GGA-PBEsol predicts that a pseudomorphic niobium film two atomic layers thick on (110)-oriented tantalum (remark: the added element's arrangement is assumed) has an E_vac − EF of 4.59 eV.
rev-vdW-DF2 gives ZrSi2(110) (space group Cmcm) (outer planes as cut: Zr/Zr/Si/Si at depths of 0.0/0.8/1.3/2.0 Å, axes: 3.7 × 14.8 × 3.7 Å) (remark: not checked against measurements) an E_vac − EF of 3.62 eV. In experiments on ZrSi2 (Cmcm), the work function is 3.95 eV.
optB88-vdW//rev-vdW-DF2 gives Ti5Si3(10-10) (space group P6_3/mcm) (outer planes as cut: Ti2/Ti2Si2/Ti2/Ti2 at depths of 0.0/1.6/3.2/3.8 Å) (remark: not checked against measurements) an E_vac − EF of 4.06 eV. As measured, Ti5Si3 (P63/mcm) has a work function of 3.71 eV.
r²SCAN+rVV10 gives a pseudomorphic Ir overlayer on Rh(111) at 1 ML coverage (remark: the program warned about an electronic state; the slab's magnetism may be an artefact; the added element's arrangement is assumed) an E_vac − EF of 5.64 eV.
optB88-vdW//rev-vdW-DF2 gives Rh2Si(111) (space group Pnma) (outer planes as cut: Rh/Si/Si/Rh at depths of 0.0/0.6/0.8/0.9 Å, axes: 5.5 × 3.9 × 7.4 Å) (remark: not checked against measurements) an E_vac − EF of 4.70 eV.
rev-vdW-DF2 gives PtSi(201) (space group Pnma) (outer planes as cut: Pt/Si/Si/Pt at depths of 0.0/0.3/0.6/0.9 Å, axes: 5.7 × 3.6 × 6.0 Å) (remark: not checked against measurements) an E_vac − EF of 5.08 eV. In experiments on PtSi (Pnma), the work function is 5.4 eV (300 K).
RPBE//rev-vdW-DF2 predicts that the (102) surface of IrSi (space group Pnma) (outer planes as cut: Ir/Ir/Si/Ir at depths of 0.0/0.5/1.1/1.4 Å, axes: 5.6 × 3.3 × 6.3 Å) (remark: not checked against measurements) has an E_vac − EF of 4.51 eV. Measurements on IrSi (Pnma) find a work function of 5.08 eV (photoemission in UHV).
optB88-vdW//rev-vdW-DF2 gives WSi2(211) (space group I4/mmm) (outer planes as cut: Si/Si/W/Si at depths of 0.0/0.5/0.9/1.4 Å, axes: 3.2 × 3.2 × 7.9 Å) (remark: not checked against measurements) an E_vac − EF of 5.23 eV. When WSi2 (I4/mmm) is measured, the work function is 4.7 eV (300 K).
GGA-PBEsol gives Ru(0001) under 3% of biaxial compression an E_vac − EF of 5.30 eV.
r²SCAN+rVV10 gives Mo(110) with Pb in a quarter of its top layer (remark: the added element's arrangement is assumed) an E_vac − EF of 4.33 eV.
GGA-PBEsol predicts that a pseudomorphic Ir overlayer on Cu(111) at 1 ML coverage (remark: the added element's arrangement is assumed) has an E_vac − EF of 5.72 eV.
optB88-vdW//rev-vdW-DF2 gives the (101) surface of MoSi2 (space group I4/mmm) (outer planes as cut: Mo/Si/Si/Mo at depths of 0.0/1.0/2.0/3.0 Å, axes: 3.2 × 3.2 × 7.9 Å) (remark: not checked against measurements) an E_vac − EF of 3.90 eV. Measurements on MoSi2 (I4/mmm) find a work function of 4.73 eV.
GGA-PBEsol predicts that AlNi(301) (space group Pm-3m) (Al-terminated (100) vicinal, no reconstruction, lowest-energy step termination at mid-range μ in PBEsol, lowest CN = 8 (Al), Al step excess of −0.5 atoms per period over bulk and terrace contributions) (remark: not checked against measurements) has an E_vac − EF of 4.27 eV. Experimentally, AlNi (CsCl structure (B2), Pm-3m) has a work function of 4.81 eV ((110) face, photoemission low-energy cutoff).
RPBE on rescaled PBEsol geometries gives the (335) surface of NiSi2 (fluorite structure, unreconstructed, terrace ending in a whole Si-Ni-Si layer, vicinal to (111), second lowest-energy edge termination in PBEsol at midway chemical potentials, whose least coordinated atom is Si with 5 neighbours, with 1 more Si atom per period than the crystal and its terraces would have) (remark: not checked against measurements) an E_vac − EF of 4.55 eV.
r²SCAN+rVV10 on rescaled PBEsol geometries gives the (111) surface of Ag (space group Fm-3m) (unreconstructed) (remark: not checked against measurements) an E_vac − EF of 4.47 eV. In experiments on the (111) surface of Ag (Fm-3m), the work function is 4.5 eV (single crystal, (111) face, 298 K, UPS secondary electron cutoff).
RPBE//rev-vdW-DF2 predicts that the (101) surface of TiSi (space group Pnma) (outer planes as cut: Si/Si/TiSi/Ti at depths of 0.0/0.8/1.2/2.2 Å, axes: 6.5 × 3.6 × 5.0 Å) (remark: not checked against measurements) has an E_vac − EF of 4.89 eV.